First-principles data

At the WC level, beta-brass (CuZn) shows an average volume per atom of 12.4 A^3/atom. Measurements on it find a volume of 12.77 Å³/atom (diffraction).

At the LDA level, orthorhombic Au3Ge [Pmmn] shows an average volume per atom of 17.0 A^3/atom.

According to r2SCAN, rhombohedral NaIn4I5 [R-3m] ((0001) in-plane biaxial strain of +3.6%) has an average volume per atom of 41.7 A^3/atom.

At the HSE06 level, tetragonal RuPtAg2Al4 [P4mm] shows an average volume per atom of 14.9 A^3/atom.